Calculated properties

compound; symmetry; system; theory; remark; atomic volume [Å^3/atom]; experiment
CaGeTe2; #166; -; DFT-PBEsol; -; 28.7; -
lanthanum gallium selenide LaGaSe2; #4; +3% equibiaxial strain in (001); MACE-MPA-0 (machine-learned potential); -; 26.6; -
HfZrTiN2; R3m; -; DFT-PBEsol; -; 13.0; -
MgCu2SnS4; I-42m; -; hybrid DFT (HSE06); -; 20.9; -
intermetallic Ba6PtAg; #38; -; DFT (LDA); doubtful: it relaxed to a cell whose proportions differ from the given one's by over 8%; 39.1; -
vanadium rhodium silicide V5RhSi2; #115; -; DFT (r2SCAN); -; 12.7; -
intermetallic SrErIr4; #216; -; PET-OMat-S (machine-learned potential); -; 18.6; -
lanthanum bismuth sulfide La3BiS3; #12; -; SevenNet-l3i5+D3(BJ) (machine-learned potential); -; 32.9; -
intermetallic Zr2PtAu; #123; -; DFT (r2SCAN); -; 19.0; -
Al3As3Bi2In2; #160; -; PET-OMat-S (machine-learned potential); -; 29.4; -
intermetallic LaAg2Zn; #166; -; rev-vdW-DF2; -; 22.3; -
intermetallic TaPd; #129; -; PET-OMat-S (machine-learned potential); -; 16.7; -
barium strontium magnesium phosphide BaSrMgP2; #36; -; hybrid DFT (HSE06); -; 28.5; -
SrO2 (strontium dioxide); #63; +0.75% strain applied along the [001] axis; DFT-PBEsol; -; 17.1; unstrained SrO2 (I4/mmm): volume = 13.76 Å³/atom (diffraction)
AuIn3As2Te2; P-4m2; at 8 GPa; r2SCAN+D4+SOC; -; 27.3; -
intermetallic InGa; #187; -; SevenNet-l3i5 (machine-learned potential); doubtful: it relaxed to a cell whose proportions differ from the given one's by over 8%; 23.3; -
LiAlI4 (lithium aluminum iodide); #82; -1% equibiaxial strain in (100); Hartree-Fock+SOC; -; 51.4; -
sodium indium phosphide Na3InP2; #72; -; r2SCAN+D4+SOC; -; 24.2; Na3InP2 (P21/c): volume = 22.15 Å³/atom (diffraction)
sodium lithium silver carbide Na2LiAg3C6; #155; +1.5% strain applied along the [11-20] axis; DFT (r2SCAN); -; 19.8; -
Mg4S3Se2Zn; #160; -1% equibiaxial strain in (0001); optPBE-vdW; -; 23.7; -
intermetallic TaNb6In; #200; -; SevenNet-0 (machine-learned potential); -; 19.2; -
intermetallic Li5Ni; #189; -; DFT (LDA); -; 14.3; -
gamma-CuTi; #129; -; r2SCAN-L; -; 14.3; volume = 14.22 Å³/atom (diffraction)
intermetallic LaYAl2; #38; -; optPBE-vdW; -; 27.8; -